We ran DFT (PBEsol) on rhombohedral In2Ga3NAs4 (#160) and found that its formation energy is -0.16 eV/atom. We ran DFT (PBE) on rhombohedral GaVC2 (#160) and found that its formation energy is 0.36 eV/atom. When WSe3 (P6/mmm) is calculated with DFT (PBE) (remark: doubtful: it includes the strain energy of another functional's geometry), the formation energy is 0.17 eV/atom. When orthorhombic CsNSe (#38) is calculated with r2SCAN+D4, the formation energy is 0.16 eV/atom. Experiment gives HfTiO4 (orthorhombic alpha-PbO2 type, disordered, Pbcn) a formation enthalpy of -2034 kJ/mol (powder, 298 K, oxide-melt solution calorimetry with tabulated oxide enthalpies). We ran DFT (PBE) on orthorhombic HfTiO4 (#31) and found that its formation energy is -3.19 eV/atom. When orthorhombic Ge2SSe (#31) is calculated with DFT (LDA) (remark: doubtful: it includes the strain energy of another functional's geometry), the formation energy is -0.28 eV/atom. When rhombohedral YInGa2O6 (#146) is calculated with MACE-MPA-0 (machine-learned potential), the formation energy is -2.30 eV/atom. When tetragonal Ge2InTaO6 (#123) is calculated with MACE-MPA-0 (machine-learned potential), the formation energy is -1.62 eV/atom. We ran DFT (PBEsol) on cubic K8Te3Se (#221) (remark: doubtful: it includes the strain energy of another functional's geometry) and found that its formation energy is -1.01 eV/atom. As measured, GeSe (Pnma) has a formation enthalpy of -50.3 kJ/mol (298.15 K, fluorine combustion calorimetry). When rock-salt GeSe (Fm-3m) is calculated with SevenNet-0 (machine-learned potential), the formation energy is -0.20 eV/atom. When rhombohedral Ca3ZnO4 (#166) is calculated with MACE-MPA-0 (machine-learned potential), the formation energy is -2.65 eV/atom. We ran PET-OMat-S (machine-learned potential) on tetragonal ScNbGe2Te2 (#99) and found that its formation energy is -0.59 eV/atom.